Calculated properties

- Ir3Ni3GeSi2 (space group P-6): DFT-PBE volume 13 Å³/atom
- ordered Si$_{0.5}$Sn$_{0.5}$ (space group Fm-3m): DFT-PBEsol volume 22 Å³/atom
- Cr$_2$PbTlF$_9$ (space group C2/c): PBE+U volume 15 Å³/atom
- HfW2TiSi4 (space group Pm): DFT (r2SCAN) volume 15 Å³/atom
- Hg$_2$PF (space group R3m), under 1.5 GPa pressure: DFT-PBEsol volume 22 Å³/atom
- ordered Ta$_{0.25}$Nb$_{0.75}$P (space group C2), +2.25% uniaxial strain parallel to [100]: DFT (r2SCAN) volume 16 Å³/atom
- ordered Sn$_{0.5}$Ge$_{0.5}$O (space group P4/nmm): DFT (LDA) volume 15 Å³/atom
- InMo$_3$Se$_3$ (space group P6$_3$/m), +3% uniaxial strain parallel to [11-20]: DFT-PBE volume 23 Å³/atom
- Co$_4$WTi (space group F-43m), (111) in-plane biaxial strain of +0.75%: MACE-MPA-0 (machine-learned potential) volume 12 Å³/atom
- Pd$_2$Rh (space group C2/m): DFT-PBE volume 15 Å³/atom
- Ge3SiO8 (space group R-3): PET-MAD-S 1.6 (machine-learned potential) volume 8 Å³/atom
- Bi$_3$SbSeTe$_5$ (space group Cm): GFN1-xTB (tight binding) volume 30 Å³/atom
- Nb$_3$Ti$_5$ (space group Pm): SevenNet-0 (machine-learned potential) volume 18 Å³/atom
- MoNa$_2$O$_4$ (space group Cmcm): DFT-PBE volume 16 Å³/atom; vs measured: MoNa2O4 (Fd-3m): volume = 13.50 Å³/atom (298 K, diffraction)
- SnGeSi (space group P-3m1), -2.25% uniaxial strain parallel to [11-20]: DFT-PBEsol volume 25 Å³/atom
- SnGe7 (space group Cm): CHGNet 0.3.0 (machine-learned potential) volume 25 Å³/atom
- PdAs2 (space group I4/mmm): vdW-DF-cx volume 18 Å³/atom; vs measured: PdAs2 (Pa-3): volume = 17.87 Å³/atom (diffraction)
- SnCu$_2$Ir (space group R3m), under 2.5 GPa pressure: PET-OMat-S (machine-learned potential) volume 15 Å³/atom
- SnAl$_2$CdO$_6$ (space group P-3m1): rev-vdW-DF2 volume 12 Å³/atom
- ordered Al$_{0.5}$Ga$_{0.5}$P$_{0.25}$Sb$_{0.75}$ (space group Amm2), under 0.5 GPa pressure: PW91 volume 28 Å³/atom
- Co$_4$Ru (space group I4/mmm), under 3 GPa pressure: DFT-PBE volume 11 Å³/atom
- ordered Ga$_{0.5}$In$_{0.5}$N (space group Pmc2$_1$): SevenNet-l3i5 (machine-learned potential) volume 14 Å³/atom
- ordered ZrNiGe$_{0.5}$Si$_{1.5}$ (space group Pm): SevenNet-l3i5 (machine-learned potential) (remark: doubtful: it relaxed to a cell whose proportions differ from the given one's by over 8%) volume 16 Å³/atom
- RbBr$_2$I (space group P4/mmm): DFT-PBE volume 59 Å³/atom